Simulation summary

Compound, Space group, System, Functional, Calculated band gap [eV], observed
zinc-blende InP, "F-43m, cubic", -, TASK, 1.77, band gap 1.35 eV (cubic (-43m))
trüstedtite (Ni3Se4), -, biaxially strained by +1% in the (001) plane, HSE06 hybrid DFT, 0.00, "unstrained Ni3Se4 (C2/m): band gap 0 eV (metallic, no gap)"
MnRuCoGa, "R3m, rhombohedral", using the MnRuIrGa cell parameters, HSE06 hybrid DFT, 0.00, -
Rh3Ni7, C2/m, "+2% biaxial strain in the (100) plane, other dimensions held", DFT (PBEsol), 0.00, -